Simulation summary

TaWGeC (space group No. 186) | r²SCAN | volume 13.7 Å³/atom
RhAsO₄ (space group No. 109) | r2SCAN+rVV10 | volume 9.9 Å³/atom
BaMg₂Mo₃O₁₂ (space group No. 198) | r2SCAN+U | volume 16.9 Å³/atom
RbZn₄P₃ (space group No. 123) | r2SCAN+rVV10 | volume 20.2 Å³/atom; vs experimental value: volume 20.74 Å³/atom (200 K, diffraction)